DFT (PBE) predicts that YIr3 (Pm-3m) has a net magnetic moment of 0.00 μB per atom.

r2SCAN meta-GGA gives CrNd₂N₂S (Pmmn, orthorhombic) a formation energy of -1.55 eV per atom.

HSE06 hybrid DFT predicts that RbIn2Sn2As5 (P-4m2) has a computed band gap of 0.00 eV.

HSE06 hybrid DFT predicts that HfRu₂Si (Fm3̄m, cubic) has a computed least direct gap of 0.91 eV.

r2SCAN+rVV10 predicts that RbF·2H₂O (I4/mcm, tetragonal) has a density of 2.79 g/cm³, an energy above competing phases of 12 meV/atom and a cohesive energy of 3.63 eV/atom.

r2SCAN meta-GGA predicts that Rh₂Mg₂Ba (I4/mmm, tetragonal) has a volume of 22.0 Å³ per atom.

r2SCAN meta-GGA gives TaAc₂LiO₆ (C2/m, monoclinic) a density of 9.20 g/cm³ and a cohesive energy of 6.75 eV/atom.

r2SCAN+rVV10 fit to orders, Monte Carlo gives InMn₂CuTe₄ (I4̄2m, tetragonal) (transition: Néel) a Néel temperature by the fit to orders of 163 K.

r2SCAN meta-GGA gives Hg2OF2 (Cmcm) a volume of 14.4 Å³ per atom.

DFT (PBE) gives MgPSe3 (R-3) a formation energy of -0.62 eV per atom.

r2SCANh predicts that Bi2MgO6 (P42/mnm) has a computed band gap of 0.97 eV. Measurements on it find a band gap of 1.66 eV (trirutile, powder, UV-Vis diffuse reflectance).

r2SCAN meta-GGA predicts that AgRuLaP₂ (P4/nmm, tetragonal) (non-spin-polarized) has a density of 7.29 g/cm³, a cohesive energy of 4.91 eV/atom and a states at Fermi level of 0.38 per eV per atom.

r2SCAN meta-GGA gives Fe₂Co₃Ca₂O₁₀ (P1, triclinic) a volume of 11.2 Å³ per atom.

DFT (PBE) predicts that VCrLiF₆ (R3, rhombohedral) has a density of 3.45 g/cm³ and a cohesive energy of 4.69 eV/atom.

r2SCAN meta-GGA predicts that gamma'-MoC (P63/mmc) has a formation energy of 0.07 eV per atom. Experimentally, MoC (phase not stated) has a formation enthalpy of -2 kcal/mol (298 K).

r2SCAN+rVV10 gives RbOCN (rubidium cyanate) (Pbcm, orthorhombic) a volume of 17.6 Å³ per atom.

r2SCAN+U predicts that VSr₃O₅ (P4/mmm, tetragonal) (remark: the magnetic order is undecided) has a net magnetic moment of 0.11 μB per atom.

r2SCAN meta-GGA predicts that Pb₂CsF₆ (Fm3̄m, cubic) has a net magnetic moment of 0.00 μB per atom.

DFT (PBE) gives CaSO₃ (calcium sulfite) (Pnma, orthorhombic) a volume of 14.4 Å³ per atom.

r2SCAN meta-GGA predicts that KTaV2O8 (P-3m1) has a density of 3.83 g/cm³ and a cohesive energy of 6.13 eV/atom.

r2SCAN+D3 predicts that Os3C4O4I8 (C2/m) has a density of 5.39 g/cm³ and a states at Fermi level of 0.19 per eV per atom.

r2SCAN+rVV10 gives KNbCl₆ (potassium hexachloroniobate(V)) (I4̄, tetragonal) a computed band gap of 2.47 eV.

HSE06 hybrid DFT gives BeCO₃ (beryllium carbonate) (P2₁, monoclinic) a computed band gap of 7.12 eV.

DFT (PBE) gives ZnMgGd (P6̄2m, hexagonal) a shear modulus of 23 GPa and a Young's modulus of 59 GPa.

r2SCAN+D4 gives (Br2)(NH3)2 (R-3m) a density of 2.57 g/cm³ and an energy above competing phases of 224 meV/atom.

r2SCAN meta-GGA gives IrCo₃Y₂ (R3̄m, rhombohedral) a largest atomic moment of 1.74 μB, a magnetisation of 0.00 T, a size of the spin polarisation at Fermi level of 0.0 % and a lead of parallel spins over the best other order of -17 meV per magnetic atom.

r2SCAN meta-GGA predicts that CoCu3Al6 (P3m1) has a density of 4.82 g/cm³, an energy above competing phases of -18 meV/atom, a cohesive energy of 4.11 eV/atom and a states at Fermi level of 0.17 per eV per atom.

diffusion Monte Carlo on cohesion (with LDA's fixed nodes, against r2SCAN) gives trirutile Al₂TeO₆ a correction by diffusion Monte Carlo to the cohesive energy of -0.12 eV per atom.

HSE06 hybrid DFT gives γ-Ca2SiO4 (Pnma) a computed least direct gap of 6.06 eV, a density of 2.97 g/cm³ and an energy above competing phases of -35 meV/atom. In the lab, Ca2SiO4 (Pnma) shows a density of 2.97 g/cm³ (γ (olivine structure), 293 K).

DFT (PBE) gives cristobalite-type germanium dioxide (P4₁2₁2, tetragonal) a formation energy of -1.58 eV per atom. In experiments on GeO2 (phase not stated), the formation enthalpy is -580 kJ/mol (298 K).

the learned potential PET-OMATPES, at its own relaxed structure and not DFT's gives Ti3NiAl3Si2 (P-62m) a volume in a learned potential, at its own relaxed structure of 14.47 Å³ per atom, a formation energy in a learned potential, at its own relaxed structures of -0.608 eV per atom and an energy above rivals in a learned potential, at its own relaxed structures of 78 meV per atom.

r2SCAN+rVV10 gives VRbBr₃ (C222₁, orthorhombic) a density of 4.29 g/cm³, an energy above competing phases of 33 meV/atom and a cohesive energy of 3.62 eV/atom.